Computed values

compound, symmetry, case, theory, calculated band-gap energy [eV], expt.
hafnium titanate, "P21, monoclinic", -, DFT-PBE, 2.56, "HfTiO4 (orthorhombic, Pbcn): optical gap 3.42 eV (film, as deposited, indirect allowed transition, XPS Hf:Ti 0.48:0.52, optical absorption)"
hexagonal cadmium(II) telluride(11-20) surface, -, 9.4 Å thick layer, HSE06@PBE, 2.21, "CdTe (P63mc): band gap 1.47 eV (film, UV-Vis absorption)"